C₁₀H₁₂Br₂CuN₄O₂ in P1̄, triclinic, at 4 GPa | BEEF-vdW | volume 10 Å³ per atom [lab value: C10H12Br2CuN4O2 (P-1) at ambient pressure: volume 10.84 Å³/atom (123 K, diffraction)]
BaMoSe3 in P63/mmc, at 4 GPa | MS1 | volume 24 Å³ per atom
VNi7Ge2 in I4/mmm, at 2 GPa | optB88-vdW | volume 13 Å³ per atom
Sr4In2Ge2BiAs in Pm | GGA-PBEsol | volume 31 Å³ per atom
C₆H₆N₂O₄Se in Cc, monoclinic | r2SCAN+D4 | volume 11 Å³ per atom
Cs2KGaF6 in Fm-3m, +2% uniaxial strain along [001] | HSE06 | volume 19 Å³ per atom
GdSn₃ in P4/mmm, tetragonal, -0.5% uniaxial strain along [110] | GGA-PBEsol | volume 25 Å³ per atom [lab value: unstrained GdSn3 (Pm-3m): volume 25.46 Å³/atom (diffraction)]
ordered PuAs₀.₇₅P₀.₂₅ in Pm3̄m, cubic, +1% biaxial strain in the (001) plane | GGA-PBEsol | volume 24 Å³ per atom
WSiC₂ in P6₃mc, hexagonal | GGA-PBEsol | volume 12 Å³ per atom
Ti2CuAl in Pmmm, at 4 GPa | EAM (force field) (remark: doubtful: it relaxed to a cell whose proportions differ from the given one's by over 8%) | volume 16 Å³ per atom
Mn6GaGe in P4/mmm | rVV10 (remark: not the ground state) | volume 12 Å³ per atom
MnFe₅Tl₄ in P4/mmm, tetragonal | GGA-PBEsol | volume 16 Å³ per atom
LaIr₂GeSi in I4mm, tetragonal | rMS-RPBEl | volume 18 Å³ per atom
Sr4In2C in I41/amd | SevenNet-l3i5 (machine-learned potential) | volume 32 Å³ per atom
Ba₃Cu₆SiGe₂ in C2/m, monoclinic, +1.5% biaxial strain in the (001) plane | HSE06 | volume 23 Å³ per atom
Pb4HgTe5 in I4/mmm | r²SCAN | volume 34 Å³ per atom
Ag3TeO3F3 in R3 | CAM-B3LYP (remark: doubtful: it relaxed to a cell whose proportions differ from the given one's by over 8%) | volume 15 Å³ per atom
Ta₃Si₅Ge in C2, monoclinic | r²SCAN | volume 15 Å³ per atom
In₄Sn₄Bi₃Sb in P4̄3m, cubic | GGA-PBEsol | volume 32 Å³ per atom
GaCoF₆ in R3̄, rhombohedral | PET-OMat-S (machine-learned potential) | volume 12 Å³ per atom
Sn4Ge5Si5 in R3m | r²SCAN | volume 25 Å³ per atom
TiRh7 in Fm-3m, +2% biaxial strain in the (110) plane | r2SCAN+SOC | volume 14 Å³ per atom
La₂NiCuGe₂ in P6̄m2, hexagonal, -1% biaxial strain in the (0001) plane | GGA-PBEsol | volume 21 Å³ per atom
Ca2AuO2Cl in R-3m | MACE-MPA-0+D3(BJ) (machine-learned potential) | volume 19 Å³ per atom
PtSeO₄ in Cmcm, orthorhombic, at 5 GPa | PET-OMat-S (machine-learned potential) | volume 12 Å³ per atom
V₂MoO₈ in Cmm2, orthorhombic | MACE-MPA-0 (machine-learned potential) | volume 14 Å³ per atom [lab value: volume 13.18 Å³/atom (diffraction)]
Kr in Im3̄m, cubic, at 4 GPa | HSE06+D3 | volume 34 Å³ per atom
CoNiIn₁₂ in I4/mmm, tetragonal, +0.75% biaxial strain in the (110) plane | PET-OMat-S (machine-learned potential) | volume 24 Å³ per atom
rock-salt SnTe in Fm3̄m, cubic | HSE12 | volume 32 Å³ per atom [lab value: volume 31.45 Å³/atom (diffraction)]
Co2NiCu2 in C2/m | EAM (force field) | volume 11 Å³ per atom
AuCuO in P2₁/m, monoclinic, -0.5% biaxial strain in the (100) plane | HSE06 | volume 15 Å³ per atom
Ru₇Co in Fm3̄m, cubic, -1.6% biaxial strain in the (001) plane | GGA-PBEsol | volume 13 Å³ per atom